Computed values

DFT-r2SCAN gives RuAl2 (space group I4/mmm) a volume of 13.7 A^3/atom.

DFT-PBE predicts that Lu3O3(BO3) (space group Cmc21) has a volume of 12.2 A^3/atom.

DFT-r2SCAN gives NiTa2Se7 (space group C2/m) a volume of 22.8 A^3/atom.

DFT-r2SCAN predicts that Li3Ni2RuO6 (space group C2/m) has a volume of 8.9 A^3/atom.

r2SCAN+rVV10 predicts that Sb4O5Br2 (space group P21/c) has a volume of 20.5 A^3/atom. When Sb4O5Br2 (P21/c) is measured, the volume is 20.61 Å³/atom (293 K, diffraction).

r2SCAN+U gives Mn7O12 (space group Im-3) a volume of 10.0 A^3/atom.

r2SCAN+rVV10 predicts that Mn2CuAl (space group P4/nmm, tetragonal) has a volume of 13.2 A^3/atom.

DFT-PBE predicts that LiI (space group P63mc) has a volume of 33.4 A^3/atom. Experimentally, LiI (Fm-3m) has a volume of 27.00 Å³/atom (diffraction).

DFT-r2SCAN gives Ce2ThO5 (space group R-3m) a volume of 15.3 A^3/atom.

DFT-r2SCAN gives Rh5B (space group Cmcm, orthorhombic) a volume of 12.6 A^3/atom.

r2SCAN+U gives LiTiVO4 (space group P41, tetragonal) a volume of 10.4 A^3/atom.

DFT-r2SCAN predicts that LuIr3B2 (space group P6/mmm, hexagonal) (spin-restricted) has a volume of 13.2 A^3/atom.